β-MnO2
functional: HISS
calculated min. direct gap: 2.534 eV
maximum spin magnetic moment on a single atom: 2.570 Bohr magnetons
measured: band gap = 0.26 eV (β), ordered moment = 2.34 μB (for Mn)

Ta2BaAs2O11 in R-3m
functional: DFT (PBEsol)
calculated min. direct gap: 2.696 eV

Ba4SnBr10 in I4/m
functional: hybrid DFT (HSE06)
calculated min. direct gap: 4.511 eV
hole effective mass (harmonic mean over directions): 1.776 m_0

Ag3ScAs2O8 in C2/m, +1.6% (100) biaxial strain
functional: DFT (r2SCAN)
calculated min. direct gap: 1.566 eV

YAB (YAl3B4O12) in R32
functional: HSE12s
calculated min. direct gap: 7.851 eV
measured: optical gap = 7.5 eV (ultraviolet transmission cutoff)

BeAg2SnS4 in I-42m
functional: r2SCAN0
calculated min. direct gap: 2.530 eV

monoclinic Ag2CO3, +0.75% [100] uniaxial strain
functional: hybrid DFT (HSE06)
calculated min. direct gap: 2.682 eV

β-Y2NCl3 in C2/m
functional: revTPSS
calculated min. direct gap: 2.612 eV

Al2Ga2NP3 in P3m1, -1.5% [0001] uniaxial strain
functional: B3PW91
calculated min. direct gap: 1.451 eV

ordered BeZnS0.5Te1.5 in R3m
functional: revM11
calculated min. direct gap: 6.839 eV

RuHfCl6 in P-31m
functional: DFT-LDA
calculated min. direct gap: 1.460 eV

ordered AgInS0.5Te1.5 in C2, pressure: 1.5 GPa
functional: HSEsol
calculated min. direct gap: 1.016 eV

In2MgSe4 in R-3m
functional: HSE06+D3
calculated min. direct gap: 1.373 eV

C6H15N3O7 in P21, at 3 GPa
functional: DFT (PBEsol)
calculated min. direct gap: 3.763 eV

Ti2LaKO6 in C2/m
functional: hybrid DFT (HSE06)
calculated min. direct gap: 5.162 eV

ordered In0.2Ga0.2Al0.6P in R3m, +3.6% (0001) biaxial strain
functional: PBEsol0
calculated min. direct gap: 2.398 eV

ilmenite-type ZnGeO3, under +4.5% shear between [1-100] and [0001]
functional: SOGGA11-X
calculated min. direct gap: 6.771 eV

PbCsBr3 in Cmcm, +2% [100] uniaxial strain, lateral dimensions fixed
functional: hybrid DFT (HSE06)
calculated min. direct gap: 3.722 eV
strain energy: 1.090 meV per atom
stress along the uniaxial loading direction (positive for tension): 0.545 GPa

SrBaGeAs2 in P2_1, +0.75% (001) biaxial strain
functional: DFT (PBEsol)
calculated min. direct gap: 0.782 eV

Ga3N2As in R32
functional: hybrid DFT (HSE06)
calculated min. direct gap: 2.729 eV

C16H16N2S4 in P-1, pressure: 4 GPa
functional: MN15-L
calculated min. direct gap: 2.103 eV

ordered CsSn0.5Ge0.5I3 in R3m, -1% [11-20] uniaxial strain
functional: DFT (PBEsol)
calculated min. direct gap: 0.180 eV
measured: CsSn0.5Ge0.5I3 (alloy, R3m): band gap = 1.5 eV (film, optical absorption)

wurtzite GeC in P63mc
functional: HSE06@PBE
calculated min. direct gap: 3.964 eV

CuAuK2Se2 in C2/m, +1.5% (010) biaxial strain
functional: HLE17
calculated min. direct gap: 2.469 eV

ordered CdSe0.375Te0.625 in P3m1
functional: WC
calculated min. direct gap: 0.249 eV

Al4B2N2As3P in P1
functional: B1WC
calculated min. direct gap: 1.035 eV
median optical excitation energy: 5.878 eV

TaAuBr6 in R-3, pressure: 8 GPa
functional: DFT (PBEsol)
calculated min. direct gap: 0.742 eV

In2S3 in R-3m
functional: r2SCAN+D3(BJ)
calculated min. direct gap: 1.346 eV
measured: In2S3 (β, I41/amd): smallest direct gap = 2.03 eV (300 K, optical)

C10H8N6 in P2_1, pressure: 0.5 GPa
functional: LAK
calculated min. direct gap: 4.123 eV

GaCuSr2O3S in P4/nmm
functional: MGGAC
calculated min. direct gap: 1.519 eV
measured: band gap = 2.43 eV (powder, diffuse reflectance)

Ag2TlRbTe2 in P-3m1
functional: B3PW91
calculated min. direct gap: 1.512 eV

C8H6BrN3O2 in P-1, pressure: 1 GPa
functional: HSE06+D3(BJ)
calculated min. direct gap: 3.917 eV